First-principles data

Within LDA, SC16 GaAs (space group Pa-3) (-3% biaxial strain in the (111) plane) is found to have a lattice parameter along the a axis of 6.801 Å, a calculated density of 6.118 g/cm³, a mean distance to the closest neighbouring atom of 2.406 Å, a shortest As–X distance (X in the first shell) of 2.402 Å, a largest As–ligand distance in the first coordination shell of 2.468 Å and an out-of-plane strain ε$_{⊥}$ for the (111) orientation of 2.034 %. In the lab, unstrained GaAs (cubic, F-43m) shows a density of 5307 kg/m³ (single crystal).
Within r2SCAN, laffittite (HgAgAsS$_{3}$) (biaxially strained by +0.8% in the (010) plane) is found to have a lattice parameter along the a axis of 6.751 Å, a length of lattice vector b of 11.28 Å, a c lattice constant of 7.907 Å, a calculated density of 5.792 g/cm³, a mean distance to the closest neighbouring atom of 2.344 Å and a shortest S–X distance (X in the first shell) of 2.263 Å. In experiments on HgAgAsS3 (Cc), a = 6.643, c = 7.732 Å (X-ray diffraction, on the paper's own axes). In experiments on unstrained HgAgAsS3 (laffittite, Cc), the density is 6.11 g/cm³.
Within PBEsol, H4Pb2CuO4Cl2 (space group P4mm) (-1% biaxial strain in the (001) plane) is found to have a lattice parameter along the a axis of 5.765 Å, a c lattice constant of 5.507 Å, a calculated density of 5.597 g/cm³, a mean distance to the closest neighbouring atom of 1.501 Å, a shortest Cl–X distance (X in the first shell) of 2.234 Å and a largest Cl–ligand distance in the first coordination shell of 2.519 Å. As measured, unstrained H4Pb2CuO4Cl2 (diaboleite, P4mm) has a = 5.87, c = 5.494 Å and a density of 5.42 g/cm³ (single crystal, microbalance).
Within PBEsol, ZnSn$_{4}$Se$_{5}$ (space group I4/mmm, #139) (external pressure of 1.5 GPa) is found to have a lattice parameter along the a axis of 4.128 Å, a c lattice constant of 28.67 Å, a calculated density of 6.356 g/cm³, a mean distance to the closest neighbouring atom of 2.735 Å, a shortest Se–X distance (X in the first shell) of 2.550 Å and a largest Se–ligand distance in the first coordination shell of 3.017 Å.